Calculated properties

[HSE] Y2O3 (R-3): formation energy = -3.69 eV per atom [expt.: Y2O3 (Ia-3): formation enthalpy -1905.3 kJ/mol, or -3.9494 eV/atom (298 K)]
[GGA-PBEsol] Y2BC2(211) surface (I4/mmm): work function = 2.68 eV
[HSE] BeBPS (Pmm2): volume = 13.0 Å³ per atom
[r2SCANh] MgSiAs2 (Pna2_1): calculated least direct gap = 2.44 eV, calculated band gap with spin-orbit coupling = 2.18 eV, density = 3.59 g/cm³, energy above competing phases = -20 meV/atom [expt.: MgSiAs2 (I-42d): band gap 1.83 eV]
[r2SCAN+rVV10] Pb3SbTe2 (Immm): bulk modulus = 45 GPa
[r2SCAN+rVV10] GaAsSe (R-3m): formation energy = -0.43 eV per atom
[r2SCAN+rVV10] LaO(O2) (Cmcm): shear modulus = 44 GPa, Young's modulus = 116 GPa
[r²SCAN] V3O4 (I4/mmm): largest atomic moment = 1.61 μB, magnetisation = 0.00 T, size of the spin polarisation at Fermi level = 0.00 %, lead of parallel spins over the best other order = -281 meV per magnetic atom
[r²SCAN] NaCaMgSbTe (P3m1): shear modulus = 22 GPa, Young's modulus = 54 GPa
[r2SCANh] zincblende ScP: net magnetic moment = 0.00 μB per atom
[r²SCAN] ScIrTe3 (Pca2_1): formation energy = -0.66 eV per atom
[r2SCAN+rVV10] Ag3TaTe4(100) surface (P-43m): surface energy = 0.40 J/m²
[r2SCAN+rVV10] Ba3La2Ge2S4 (R-3m): formation energy = -1.98 eV per atom
[r²SCAN] HgNbO2 (P-6m2): bulk modulus = 92 GPa
[HSE] Ga5As5H5IBr4 (Cm): calculated band gap with spin-orbit coupling = 1.68 eV
[Slack's formula on r2SCAN's elastic constants] KNaCaSiS4 (P2_1): lattice thermal conductivity at 300 K by Slack's formula = 0.8 W/(m K)